## zircon-type lutetium phosphate (I4_1/amd)
PBE+D3 results
volume: 11.6 Å³ per atom
experimental value: volume 11.44 Å³/atom (298 K, diffraction)